[r²SCAN+rVV10] rhombohedral Ba₂Sr₂P₂Te (R3̄m): volume = 36.6 Å³ per atom
[r2SCAN] monoclinic Mn₃CoH₅ (C2/c): Bader charge of H = -0.51 e
[r2SCAN] cubic TiCoOsGa (F4̄3m): bulk modulus = 234 GPa
[PBE] HoRh (Pm-3m): shear modulus = 37 GPa, Young's modulus = 100 GPa
[r²SCAN+rVV10] tetragonal Ba₂Sn (P4₂/mnm): volume = 57.2 Å³ per atom
[r2SCAN] LiFe(PO4)F (P-1): computed least direct gap = 1.71 eV
[r²SCAN+U] monoclinic K₅Co₂F₁₂ (C2/m): formation energy = -2.61 eV per atom
[r2SCAN] cubic V₃Ni₂₀B₆ (Fm3̄m): formation energy = -0.31 eV per atom
[r2SCAN] LuZrSn (Pnma): density = 8.43 g/cm³, energy above competing phases = 77 meV/atom, cohesive energy = 4.97 eV/atom, states at Fermi level = 0.63 per eV per atom
[r2SCAN] hexagonal YRh₃B₂ (P6/mmm), without spin polarization: density = 8.87 g/cm³, cohesive energy = 6.24 eV/atom, states at Fermi level = 0.36 per eV per atom
[r2SCAN] cubic barium zirconate (Pm3̄m): computed band gap = 3.74 eV; vs lab value: BaZrO3 (cubic perovskite, Pm-3m): band gap 5.3 eV
[r2SCAN] Na2SiH6 (P-3m1): computed least direct gap = 2.00 eV
[HSE06] orthorhombic ordered CsIn₀.₅Ga₀.₅H₂ (Pmma): computed least direct gap = 0.95 eV
[r2SCAN] monoclinic FeO(SO₄) (C2/c): density = 3.45 g/cm³, cohesive energy = 4.45 eV/atom
[r²SCAN+U] hexagonal InVF₃ (P6₃mc): largest atomic moment = 2.24 μB, magnetisation = 0.00 T, lead of parallel spins over the best other order = -80 meV per magnetic atom
[r2SCAN] rhombohedral Co₉Ni (R3̄m): largest atomic moment = 1.95 μB, magnetisation = 1.86 T, size of the spin polarisation at Fermi level = 67 %, lead of parallel spins over the best other order = 39 meV per magnetic atom
[HSE06] trigonal Pb₃ZnSi₅O₁₄ (P321): volume = 12.8 Å³ per atom
[PBE] AuBe5-type ZrNi5 (F-43m): density = 8.48 g/cm³, energy above competing phases = -1 meV/atom, cohesive energy = 5.33 eV/atom, states at Fermi level = 1.16 per eV per atom
[r2SCAN] rhombohedral Cs₃Au₃As₂ (R3̄m): volume = 33.9 Å³ per atom
[r2SCAN] orthorhombic TlW₂O₆ (Ima2): volume = 15.3 Å³ per atom
[r²SCAN+U] trirutile Ta₂VO₆: volume = 11.6 Å³ per atom; vs lab value: volume 11.05 Å³/atom (diffraction)
[r²SCAN+rVV10] Tb3TiBi5 (Pbcm): formation energy = -0.69 eV per atom
[r2SCAN] tetragonal UNi₂P₂ (I4/mmm): largest atomic moment = 2.16 μB, magnetisation = 0.00 T, size of the spin polarisation at Fermi level = 0.0 %, lead of parallel spins over the best other order = -39 meV per magnetic atom
[PBEsol] Z phase (CrNbN): formation energy = -0.89 eV per atom